Computed values

Task: estimate the PBE result for manganous oxide [R-3m, No. 166].
Answer: largest single-site spin moment (m_max) 4.650 μ_B
In experiments on MnO (R-3m), the ordered moment is 4.7 μB (NaCl type, rhombohedrally distorted, for Mn).

Task: estimate the r2SCAN result for YBaCuFeO5 [P4mm, No. 99].
Answer: largest single-site spin moment (m_max) 3.909 μ_B

Task: estimate the PBE+D4 result for a two-dimensional (2D) nanosheet of tolbachite (copper dichloride) [C2/m, No. 12] (number of layers: 1).
Answer: largest single-site spin moment (m_max) 0.527 μ_B

Task: estimate the PBEsol result for copper chromium disulfide [R3m, No. 160].
Answer: largest single-site spin moment (m_max) 2.816 μ_B
Measurements on CuCrS2 (R3m) find an ordered moment of 2.37 μB (for Cr, by neutron diffraction).